Simulation summary

compound & symmetry & system & theory & result & measured \\
\hline
wurtzite CdS & No. 186 & -2.4% equibiaxial strain in (0001), other strain components zero & GGA-PBE & lowest zone-center optical phonon frequency (negative if imaginary) 38.89 cm^-1 & - \\
AuTe₂I & Pmma & biaxially strained by -1% in the (001) plane & GGA-PBEsol & cell parameter a 12.27 Å; unit-cell parameter b 4.039 Å; lattice parameter c 4.781 Å; mass density 8.117 g cm⁻³; mean NN distance 2.840 Å; shortest I–neighbor distance in the first coordination shell 3.277 Å & AuTe2I (Pmma): a = 12.579, b = 4.056, c = 4.741 Å (diffraction, on the paper's own axes) \\